First-principles data

| formula | space group | system | method | remark | result | experimental value |
|---|---|---|---|---|---|---|
| TaBiV2O10 | No. 6 | - | MACE-MPA-0 (machine-learned potential) | - | atomic volume 14.4 Å³ per atom | - |
| Mo3Ir | Pm-3n | -0.75% biaxial strain in the (110) plane | DFT (LDA) | - | theoretical E_gap 0.00 eV | unstrained Mo3Ir (Pm-3n): band gap 0 eV (a metal, no gap) |
| Cd3Se2Te | P3m1 | +2% biaxial strain in the (0001) plane | DFT (r2SCAN) | - | atomic volume 31.6 Å³ per atom | - |
| Pt3Cu | No. 47 | uniaxial strain ∥ [001]: +2.4% | DFT (LDA) | - | theoretical E_gap 0.00 eV | - |
| Bi3SbTe6 | - | two-dimensional structure, under an in-plane biaxial strain of +0.5% | DFT (LDA) | - | theoretical E_gap 0.82 eV | - |
| Cu2InScO4 | No. 164 | - | DFT (PBE) | - | atomic volume 13.7 Å³ per atom | - |
| MoSnS3Se | No. 6 | - | rVV10 | - | atomic volume 22.6 Å³ per atom | - |
| GeSi2O6 | No. 5 | +2% axial strain along [001] at fixed cross-section | HSE06@PBE | - | theoretical minimum direct energy gap 6.610 eV | - |
| CdSnO3 | R32 | - | DFT (PBE) | doubtful | harmonic average of the effective mass of holes over crystal directions 1.708 m_e | - |
| NbW | No. 65 | - | PET-OMat-S (machine-learned potential) | without LO-TO splitting | top zone-centre optical mode 219 cm-1 | - |
| GdPtBi | No. 216 | - | hybrid DFT (HSE06) | - | theoretical E_gap 0.00 eV | - |
| Ru2Ge | P63/mmc | at 4.5 GPa | SevenNet-0 (machine-learned potential) | - | atomic volume 14.0 Å³ per atom | - |
| LiFe3Co2O8 | R3m | - | PBE+U | - | E_form -1.62 eV/atom | - |
| Mg4CBr4 | No. 139 | at 6 GPa | DFT (r2SCAN) | - | theoretical E_gap 1.79 eV | - |
| Co2NiSi6 | No. 139 | +2% equibiaxial strain in (100) | DFT (PBE) | - | near-Fermi-level density of states (DOS, window half-width ≈ 0.2 eV) 0.270 states/eV per atom; E(ε) − E(0) 9.329 meV atom⁻¹; avg. in-plane stress (+ = tension) 5.393 GPa | - |
| Mo12Pt2AgAl | No. 10 | - | DFT (PBE) | - | unit-cell edge length a 7.077 angstrom; lattice constant b 5.015 angstrom; c 7.086 angstrom; density 11.07 g/cc; avg. NN distance r_NN 2.548 angstrom; conventional unit cell angle β 90.16 deg | - |
| zinc blende ZnS | - | +2.4% equibiaxial strain in (001) | GW (G₀W₀@PBE) | - | theoretical minimum direct energy gap 3.129 eV | unstrained ZnS (zincblende, F-43m): band gap 3.54 eV (300 K, direct) |
| ordered GaSe0.5S0.5 | No. 156 | P3m1 chemical order, 17% hetero-pairs | PET-OMat-S+D3(BJ) (machine-learned potential) | - | atomic volume 22.9 Å³ per atom | - |
| InGa2P2As | P3m1 | at 6 GPa | GFN1-xTB (tight binding) | - | minimum optical phonon frequency ω_min at the Γ point (imaginary modes negative) 22.67 cm-1 | - |
| WRu2 | No. 227 | - | DFT (PBE) | - | density 14.31 g/cc; avg. NN distance r_NN 2.655 angstrom; unit-cell edge length a 7.102 angstrom; avg. NN distance at the W site (16 neighbors) 2.977 angstrom | - |
| Pt3RuSiGe3 | No. 6 | - | DFT (PBEsol) | - | avg. NN distance at the Ru site (10 neighbors) 2.674 angstrom | - |
| ordered Ga0.75Al0.25As | No. 38 | at 1.5 GPa | GLLB-SC | - | harmonic average of the effective mass of holes over crystal directions 0.158 m_e | - |
| ordered AlSb0.75As0.25 | No. 215 | - | hybrid DFT (HSE06) | - | theoretical minimum direct energy gap 1.555 eV | - |
| Al4P3As | R3m | +3% shear strain between [0001] and [11-20] | DFT (PBE) | - | theoretical E_gap 1.26 eV | - |
| Y3Ni13B2 | No. 191 | at 4.5 GPa | DFT (LDA) | - | magnetization M 0.00 μB per atom | Y3Ni13B2 (phase not stated) at ambient pressure: saturation moment per atom 0.0139 μB (5 K, in 5 T, weak ferromagnetism) |
| MnCoNi6 | No. 123 | -0.8% equibiaxial strain in (001) | DFT (PBEsol) | - | unit-cell edge length a 3.457 angstrom; c 7.069 angstrom; density 9.162 g/cc; avg. NN distance r_NN 2.444 angstrom; d_min(Ni–first shell) 2.444 angstrom; distance from Ni to its farthest first-shell neighbor 2.500 angstrom | - |
| ScNi3 | No. 221 | fixed ScPt3 cell | PET-OMat-S (machine-learned potential) | - | K_0 34 GPa | - |
| BaCuNiP2 | I-4m2 | - | MACE-MPA-0 (machine-learned potential) | - | minimum optical phonon frequency ω_min at the Γ point (imaginary modes negative) 78.28 cm-1 | - |
| Nb8Ni2SnSi | No. 89 | - | DFT (PBEsol) | - | atomic volume 16.4 Å³ per atom | - |
| CsCl-type LiAu | Pm-3m | - | RPBE | - | near-Fermi-level density of states (DOS, window half-width ≈ 0.2 eV) 0.230 states/eV per atom; average v_F 11.38 10⁵ m/s | - |
| PdCu7In4 | No. 164 | uniaxial strain ∥ [11-20]: -1% | WC | - | near-Fermi-level density of states (DOS, window half-width ≈ 0.4 eV) 0.230 states/eV per atom | - |
| ordered Mg0.5Hg0.5Se | No. 160 | +1.6% equibiaxial strain in (0001) | MACE-MPA-0 (machine-learned potential) | - | E(ε) − E(0) 3.630 meV atom⁻¹; avg. in-plane stress (+ = tension) 1.231 GPa | - |